compound & space group & system & experimental value & method & computed band-gap energy [eV] \\
\hline
WO$_2$F$_2$ (tungsten difluoride dioxide) & Pmc2$_1$, No. 26 & under biaxial strain of +2% in the (100) plane & - & HSE06@PBE & 4.08 \\
C2 Ta1 Ti1 & P4/mmm, No. 123 & - & - & RPBE & 0.00 \\
Al2 Ni1 Ta1 & I-4m2, No. 119 & uniaxial strain ∥ [110]: +3%, transverse dimensions constant & - & rSCAN & 0.00 \\
tetragonal magnesium fluoride & - & -4.5% [100] uniaxial strain & unstrained MgF2 (P42/mnm): band gap = 12.4 eV (reflectance) & LDA & 6.83 \\
C1 N3 Nb2 V2 & Imm2, No. 44 & +1.5% [001] uniaxial strain & - & r²SCAN & 0.00 \\
MoO$_3$ (molybdenum trioxide) & - & free-standing 2D crystal, in-plane strain: +2%, biaxial & - & PBEsol & 1.97 \\
Ba1 Cd2 P2 & P-3m1, No. 164 & - & band gap = 1.46 eV (powder, photoluminescence) & HSE06 & 1.40 \\
Ca1 Cd2 Mg2 Se6 Zn1 & Cm, No. 8 & - & - & LDA & 1.30 \\
Cd1 Na1 & Pmmn, No. 59 & +1.2% [100] uniaxial strain & - & WC & 0.00 \\
zinc blende Si$_{0.5}$Ge$_{0.5}$ & - & - & Si0.5Ge0.5 (alloy, amorphous): optical gap = 1.45 eV (film, hydrogenated a-Si,Ge:H, about 50 at.% Ge, glow discharge, Tauc plot) & AM05 & 0.59 \\
Ca1 Fe2 O6 Zr1 & R32, No. 155 & in the CaAl$_2$ZrO$_6$ lattice & - & BLYP & 0.00 \\
6H-GeC & P63mc & started as P63mc (form 2) & - & LDA & 2.06 \\
Au6 Pd1 Pt1 & P4/mmm, No. 123 & (001) biaxial strain, ε$_∥$ = +2.4%, ε$_⊥$ = 0 & - & PBE & 0.00 \\
BaSrZr2O6 & I-42m & - & - & HSE06@PBE & 5.44 \\
W2Se3Te & P3m1 & at 8 GPa & - & PBE0@PBE & 1.48 \\
Ni2 Pd2 Pt1 Si3 & Pm, No. 6 & - & - & PBE & 0.00 \\